When the silicon dimer in the Cl–Si–CH2–Si–Cl configuration is calculated with Quantum ESPRESSO (PBE, equivalent core), the 2p core-level shift (CLS) of the right-hand silicon atom is 0.71 eV. When tetragonal Cs2YbI2F2 (space group I4/mmm, no. 139) is calculated with r2SCAN+rVV10, the calculated smallest direct gap is 1.01 eV. When monoclinic caesium lithium tungstate (CsLiWO4) (space group Cc, no. 9) is calculated with GW (G₀W₀@r2SCAN), the calculated band gap is 7.38 eV. We ran r2SCAN+rVV10 on tetragonal CaGaN (space group P4/nmm, no. 129) and found that its mean atomic volume is 15.7 Å³/atom. As measured, it has a volume of 16.05 Å³/atom (diffraction). When tetragonal SrPt2Si2 (space group P4/nmm, no. 129) is calculated with r²SCAN, the mean atomic volume is 18.3 Å³/atom. When a (11-20)-oriented beta-uranium disilicide surface (space group P6/mmm, no. 191) is calculated with GGA-PBE, the work function Φ is 3.80 eV. Experimentally, USi2 (phase not stated) has a work function of 3 eV (thermionic emission). When monoclinic yttrium oxyfluoride (YOF) (space group P21/c, no. 14) is calculated with an estimate of Ce³⁺'s light (PBEsol ΔSCF and a learned potential's force constants), the estimated Stokes shift of the Ce³⁺ emission is 0.19 eV and the estimated bandwidth of each component of the Ce³⁺ emission doublet at room temperature is 181 meV. When B2 potassium chloride (space group Pm-3m, no. 221) is calculated with r2SCAN+rVV10, the mean atomic volume is 26.0 Å³/atom. Experiment gives KCl (Fm-3m) a volume of 30.94 Å³/atom (diffraction). When CuI-based alloy (CuBr fraction: 25%, dopant: Li, doping level: 10^18.3/cm³, growth temp.: 265 °C, anion share: 1) is calculated with HSE (33% exact exchange) defect energies in mass action, the log₁₀ of the hole density in cm⁻³ is 20.56. We ran GGA-PBE on tetragonal CuZnTe2 (space group I-42d, no. 122) and found that its calculated band gap is 0.00 eV. We ran HSE on tetragonal Zn2ThGe4O12 (space group P4/nbm, no. 125) and found that its calculated smallest direct gap is 4.49 eV and its density ρ is 5.94 g/cc. We ran r2SCAN+rVV10 on tetragonal NbRuBi (space group I4mm, no. 107) and found that its mean atomic volume is 21.4 Å³/atom. We ran r²SCAN on cubic Laves phase LaRh2 and found that its net magnetic moment μ is 0.00 μ_B/atom. When tetragonal SrThOS2 (space group P4/nmm, no. 129) is calculated with r2SCAN+rVV10, the net magnetic moment μ is 0.00 μ_B/atom. When CsCaAs (space group P63/mmc) is calculated with r2SCAN+rVV10, the formation energy per atom is -0.83 eV per atom. We ran r²SCAN on a (0001)-oriented rhombohedral RaPaN2 surface (space group R-3m, no. 166) (alt. termination) and found that its surface energy per unit area is 0.92 J/m^2. We ran HSE on monoclinic K3MoO4(OH) (space group Cc, no. 9) and found that its calculated smallest direct gap is 5.20 eV. We ran our DFT code (PBE) on Ru3Au/Ru(0001) under −1% strain at 150 °C and 100 Pa and found that its energy change of the most favourable swap with the second atomic layer is 2.07 eV, its Ea(O + H) is 1.57 eV, its activation barrier for OH + H is 1.19 eV and its cleaning time (log10 of the value in seconds) is 5.30. When tetragonal Li4OI2 (space group I4/mmm, no. 139) is calculated with r2SCAN+D4, the net magnetic moment μ is 0.00 μ_B/atom. We ran our DFT code (r2SCAN) on diamond (C), doped with 10^20.05 cm⁻³ B and 10^18 cm⁻³ N, grown at 1700 °C with 10^−1 bar of hydrogen, annealed at 600 °C (remark: hydrogen from H2 or its compound with the anion, whichever gives it the lower chemical potential; in holes, at the solubility limit; an upper limit) and found that its log10 of the doping limit per cubic centimeter is 0.0000. We ran r²SCAN on Zr2HgPbN (space group P-3m1) and found that its formation energy per atom is -0.88 eV per atom. We ran r²SCAN on tetragonal ScGa(PO4)2 (space group I-4m2, no. 119) and found that its mean atomic volume is 10.0 Å³/atom. We ran HSE on tetragonal Cs2PdI2Cl4 (space group I4/mmm, no. 139) and found that its calculated band gap is 1.52 eV. When LaSb2O4Cl (space group P4/mmm) is calculated with r²SCAN, the net magnetic moment μ is 0.00 μ_B/atom. When Re2Os2Ir (space group R-3m) is calculated with r²SCAN, the formation energy per atom is -0.12 eV per atom. We ran r2SCAN+rVV10 on rhombohedral Li2ZrMoO6 (space group R3, no. 146) and found that its density ρ is 4.66 g/cc, its decomposition energy (negative if stable) is 82 meV per atom and its cohesive energy (E_coh) is 5.92 eV per atom. When 10^18 cm⁻³ Al-doped germanium grown at a temperature of 700 °C is calculated with VASP (PBEsol with hybrid band edges), the log₁₀ of the hole density in cm⁻³ is 18.00, the acceptor ionization energy EA is 0.00694 eV and the dopant supersaturation is -0.825 eV. We ran r2SCAN+rVV10 on Be2PoTe (space group P3m1) and found that its net magnetic moment μ is 0.00 μ_B/atom. When monoclinic ordered WSe1.5S0.5 (space group P21/m, no. 11) is calculated with r2SCAN+rVV10, the mean atomic volume is 20.1 Å³/atom. We ran GGA-PBEsol on isolated zirconium in 4-nm-thick HfO2 atop 1.4-nm-thick SiO2 and found that its equivalent oxide thickness is 2.30 nm. We ran r²SCAN on the (0001) surface of GaAl3O6 (space group R3) and found that its surface energy per unit area is 1.57 J/m^2. When WS2, doped with 10^20 cm⁻³ Nb, grown at 900 °C with anion share 0.4 is calculated with VASP (PBEsol with hybrid band edges), the log₁₀ of the hole density in cm⁻³ is 18.94, the acceptor ionization energy EA is 0.186 eV, the log₁₀(solubility/cm⁻³) is 20.28 and the dopant supersaturation is -0.169 eV.